## MoPt3 [Pmmm]
DFT-LDA results
remark: doubtful: it includes the strain energy of another functional's geometry
energy of formation: -0.28 eV per atom

## ordered BaS0.2Se0.8 [Immm], uniaxial strain ε = +2.4% along [010]
r2SCAN meta-GGA results
remark: without LO-TO splitting
top optical phonon: 197 cm⁻¹

## MgTaAu2 [Pmmm]
HSE03+SOC results
density of states within about 0.2 eV of the Fermi level: 0.491 states/eV per atom
mean Fermi velocity: 7.127 10⁵ m/s

## Y3Cu2PdIn3 [P-62m]
PET-MAD-S 1.6 (machine-learned potential) results
remark: doubtful: it relaxed to a cell whose proportions differ from the given one's by over 8%
shear modulus (Hill average): 32.97 GPa
Young's modulus (Hill average): 86.28 GPa
elastic constant C11: 117.8 GPa
elastic constant C12: 37.79 GPa
elastic constant C13: 69.29 GPa
elastic constant C33: 87.37 GPa

## Mn2FePb [P4/mmm]
SevenNet-0 (machine-learned potential) results
volume: 15.7 Å³ per atom

## ZrTa2C [Cmmm], (001) biaxial strain, ε∥ = +2%, ε⊥ = 0
r2SCAN meta-GGA results
remark: without LO-TO splitting
top optical phonon: 722 cm⁻¹

## AuPbAs [P3m1]
SevenNet-l3i5 (machine-learned potential) results
volume: 24.8 Å³ per atom

## Tl2AlGaS4 [I-42m]
HSE06 hybrid DFT results
volume: 25.5 Å³ per atom

## HfThBr8 [I-4m2]
EV93 results
mean electron mass: 1.85 electron masses

## K2SCl4 [I4/mmm]
GGA-PBEsol results
computed smallest direct gap: 2.271 eV

## Li2LaInO4 [I-42m]
GGA-PBEsol results
energy of formation: -2.28 eV per atom

## InAl4P4Sb [R3m]
PET-OMat-S (machine-learned potential) results
elastic constant C44: 32.26 GPa
Poisson's ratio (Hill average): 0.275
Vickers hardness (empirical estimate): 5.388 GPa
longitudinal speed of sound in a polycrystal: 5.901 km/s
transverse speed of sound in a polycrystal: 3.287 km/s
elastic Debye temperature: 380.2 K

## Rb2MgGeTe4 [I-42m], +1.6% (100) biaxial strain
MACE-MPA-0 (machine-learned potential) results
energy relative to the unstrained cell: 1.889 meV/atom
mean in-plane stress, positive in tension: 0.497 GPa

## Mg3Au2In [P4/mmm]
MACE-MPA-0 (machine-learned potential) results
shear modulus (Hill average): 20.66 GPa
Young's modulus (Hill average): 55.01 GPa
elastic constant C11: 73.90 GPa
elastic constant C12: 47.98 GPa
elastic constant C13: 46.46 GPa
elastic constant C33: 62.29 GPa

## CsInTe [P3m1]
r2SCAN meta-GGA results
volume: 45.0 Å³ per atom

## ordered V3Al0.5Ga0.5 [Pm-3]
AM05 results
computed band gap: 0.00 eV

## InGaPSb [Pmn21], on the lattice of InGaAsSb
HSE06 hybrid DFT results
density of states within about 0.2 eV of the Fermi level: 0.014 states/eV per atom

## NiRhAl2 [I-4m2]
HSE06 hybrid DFT results
volume: 12.8 Å³ per atom

## Ca2Al3 [Immm]
SOGGA results
density of states within about 0.2 eV of the Fermi level: 0.633 states/eV per atom

## ordered Mg0.25Cd0.75 [I4/mmm]
PET-OMat-S (machine-learned potential) results
volume: 22.2 Å³ per atom
experiment: Mg0.25Cd0.75 (P63/mmc): volume 21.22 Å³/atom (diffraction)

## Ba2Nb2O7 [C2/m]
r2SCAN meta-GGA results
remark: without LO-TO splitting
top optical phonon: 890 cm⁻¹

## strontium digallide [P63/mmc]
PET-OMAD-S (machine-learned potential) results
volume: 23.2 Å³ per atom

## Cs2NaZnF6 [Fm-3m], under an applied pressure of 16 GPa
r2SCAN meta-GGA results
volume: 13.3 Å³ per atom

## Sc2NiAs [Amm2], -1% (001) biaxial strain
GGA-PBEsol results
remark: without LO-TO splitting
top optical phonon: 275 cm⁻¹

## CdHf3N4 [Pm-3m]
mBEEF results
energy of formation: -1.24 eV per atom

## TiMoNiAl [F-43m]
r2SCAN meta-GGA results
energy of formation: -0.23 eV per atom

## Se [Cmme]
r2SCAN+D3(BJ) results
lowest optical phonon at the zone centre (negative if imaginary): 41.02 cm⁻¹

## Sr4GeTeI2 [P2/m]
r2SCAN meta-GGA results
shortest distance from I to its first shell of neighbours: 3.503 Å
longest distance from I to its first shell of neighbours: 3.774 Å

## barium yttrium tantalate [I4/m]
PET-OMAD-S (machine-learned potential) results
volume: 14.9 Å³ per atom

## HfPt2Cu [I4/mmm]
LDA (VWN) results
density of states within about 0.2 eV of the Fermi level: 0.366 states/eV per atom
mean Fermi velocity: 5.797 10⁵ m/s

## V4AgCuC2 [P-6m2]
r2SCAN meta-GGA results
resistivity at 300 K: 41.2 μΩ cm

## CsGaPH [P3m1]
DFT-LDA results
lowest optical phonon at the zone centre (negative if imaginary): 76.13 cm⁻¹
mean electronic relative permittivity: 7.470
long-wavelength refractive index (mean over directions): 2.733